Calculated properties

KScO₂ (space group R3̄m, #166), -3% [11̄00] uniaxial strain by DFT (PBEsol) -> lattice parameter c 18.29 Å, mass density 3.630 g/cm³, average nearest-neighbor distance 2.249 Å, smallest first-neighbour distance of oxygen 2.109 Å, first-shell O bond distance (max.) 2.147 Å, mean transverse strain ε_trans 0.664 %; vs experiment: unstrained KScO2 (α-NaFeO2 type, R-3m): a = 3.22, c = 18.3 Å (powder), density = 3.46 g/cm³ (powder)
WTiCN (space group P3̄m1, #164), +1.5% (0001) biaxial strain, out-of-plane dimension fixed by DFT (PBE) -> D(EF) 0.690 states/eV per atom
Sb₂Te₃ (space group Pnma, #62) by LAK -> theoretical lowest direct band-gap energy E_dir 0.690 eV
YAl3O6 (space group C2/m) by MACE-MPA-0 (machine-learned potential) -> lowest zone-centre optic mode frequency (negative when imaginary) 129.6 cm⁻¹
ScInGaN₃ (space group P3m1, #156), -2.4% (101̄0) biaxial strain, out-of-plane dimension fixed by SCAN (remark: doubtful) -> harmonic average of the effective mass of holes over crystal directions 0.658 m_e
LiAgCO₃ (space group P1, #1), P1 configuration, 50% heteroatomic pairs by HSE06@PBE -> theoretical Eg 3.14 eV
MnSe (space group P6₃/mmc, #194) by PET-OMat-S (machine-learned potential) (remark: not the ground state) -> formation enthalpy -0.38 eV per atom; vs experiment: MnSe (cubic, Fm-3m): formation enthalpy = -155.6 kJ/mol (298 K)
Al3InB2N6 (space group P1) by hybrid DFT (HSE06) -> theoretical lowest direct band-gap energy E_dir 4.791 eV
LaBiAl₂O₆ (space group P3̄m1, #164) by DFT (r2SCAN) -> V/N 13.2 A^3/atom
K₂CoPtF₆ (space group P4/mmm, #123) by DFT-LDA (remark: doubtful: it includes the strain energy of another functional's geometry) -> formation enthalpy -1.96 eV per atom
Pb₂TiSnO₆ (space group Pmm2, #25), at 8 GPa by HSEsol -> theoretical lowest direct band-gap energy E_dir 3.679 eV
In7GaAs8 (space group Pm) by DFT-LDA -> length of lattice vector a 7.329 Å, lattice parameter b 4.233 Å, lattice parameter c 14.04 Å, mass density 5.702 g/cm³, average nearest-neighbor distance 2.566 Å, conventional unit-cell parameter β 100.0 °
Nb₂TiMoO₈ (space group Cm, #8) by DFT (PBEsol) (remark: not the ground state) -> formation enthalpy -2.49 eV per atom
zincblende AlAs (space group F4̄3m, #216), (110) biaxial strain, ε = -1.5% by HSE06@PBE -> theoretical lowest direct band-gap energy E_dir 2.829 eV; vs experiment: unstrained AlAs (zincblende, F-43m): smallest direct gap = 3.02 eV (300 K, earlier measurement quoted from literature)
TaMo3S8 (space group P-6m2), -1.5% biaxial strain in the (0001) plane, other dimensions held by PBE+D3(BJ) -> density of states within about 0.4 eV of the Fermi energy 0.174 states/eV per atom, ΔE vs. the undeformed cell 7.462 meV/atom, half-trace of the in-plane stress tensor (compression negative) -4.514 GPa
NaLiP₂Se₄ (space group Cm, #8), same cell size and shape as NaLiAs₂Se₄ by HSE06@PBE -> theoretical Eg 0.55 eV
TiIrSi2 (space group P4/mmm) by DFT (PBEsol) -> formation enthalpy -0.56 eV per atom
MnFe₂Co₉ (space group P4/mmm, #123) by PET-OMat-S (machine-learned potential) -> formation enthalpy 0.03 eV per atom
CuVOSe (space group Pmm2) by DFT (PBEsol) -> mass density 6.027 g/cm³, average nearest-neighbor distance 2.043 Å, length of lattice vector a 3.548 Å, lattice parameter b 3.759 Å, lattice parameter c 4.327 Å, mean bond length between the O site and its 4 nearest neighbours 1.968 Å
ordered Hf₀.₅Ti₀.₅O₂ (space group I4̄m2, #119), (001) biaxial strain, ε = +1.2% by DFT (PBEsol) -> electron band mass 0.74 m_e
Nb₂O₅ (space group P2/m, #10), -3% strain along the [010] axis, no transverse cell relaxation by HSE06@PBE -> theoretical Eg 3.87 eV; vs experiment: unstrained Nb2O5 (monoclinic, P2/m): band gap = 3.1 eV (powder, diffuse reflectance spectroscopy)
TiNb2N3 (space group C2/c) by PET-MAD-S 1.6 (machine-learned potential) -> V/N 10.4 A^3/atom
Ni₃B (space group Pnma, #62) by DFT-LDA -> theoretical Eg 0.00 eV; vs experiment: band gap = 0 eV (a metal, no gap)
rocksalt TiN (space group Fm3̄m, #225) by DFT (r2SCAN) -> density of states within about 0.2 eV of the Fermi energy 0.414 states/eV per atom, average electron speed at the Fermi level 7.203 10⁵ m/s
La₂YAl₃O₉ (space group Cmmm, #65) by SevenNet-0 (machine-learned potential) -> V/N 10.8 A^3/atom
CoZnTe2 (space group R3m) by MACE-MPA-0 (machine-learned potential) -> V/N 26.6 A^3/atom
Pb₃SnTi₂O₉ (space group Cmmm, #65) by DFT-LDA -> electron band mass 1.16 m_e
HgBr (space group I4/mmm, #139), +0.8% [100] uniaxial strain by optB88-vdW -> theoretical lowest direct band-gap energy E_dir 2.492 eV
AlVAs₂I₂ (space group Cm, #8) by vdW-DF-cx -> net magnetization 0.14 Bohr magnetons per atom
GaAl₂AsSb₂ (space group P3m1, #156) by SevenNet-0 (machine-learned potential) -> V/N 27.8 A^3/atom
ordered ZrS₀.₅Se₁.₅ (space group P3m1, #156) by rev-vdW-DF2 -> formation enthalpy -1.31 eV per atom
fluorite-type SnO2 (space group Fm-3m) by DFT (PBEsol) -> bulk modulus K 180 GPa; vs experiment: SnO2 (rutile, P42/mnm): bulk modulus = 212.31 GPa (298 K, adiabatic, Hill average from single-crystal constants, ultrasonic pulse)